First-principles data

## Ag2 Ge1 S3 in Cmc2_1
HSE06+D3 results
calculated least direct gap: 1.95 eV
measured: smallest direct gap = 2.13 eV (powder, UV-vis diffuse reflectance)

## β-K3AlF6 in I4/m
PBE0 results
calculated least direct gap: 9.46 eV

## vacancy-ordered double perovskite cesium hexaiodotellurate(IV)
HSE06, corrected for spin-orbit coupling results
calculated least direct gap: 2.04 eV

## Dy2S3 in Pnma
HSE06+D3 results
remark: 4f levels left out
calculated least direct gap: 1.37 eV
measured: band gap = 1.77 eV (orthorhombic)

## Cd1 Cs1 Te3 Tm1 in Cmcm, lattice parameters and atomic positions from r2SCAN+rVV10
r2SCAN0 results
remark: 4f levels left out
calculated least direct gap: 3.17 eV
measured: band gap = 2.01 eV (orthorhombic)

## orthorhombic GeS2 in Fdd2
vdW-DF-cx results
calculated least direct gap: 2.36 eV

## SrGa2O4 (strontium gallate) in P2_1/c
r2SCAN0 results
calculated least direct gap: 6.13 eV

## La2O2Te (lanthanum oxytelluride) in I4/mmm, at the r2SCAN geometry
B3LYP results
calculated least direct gap: 3.55 eV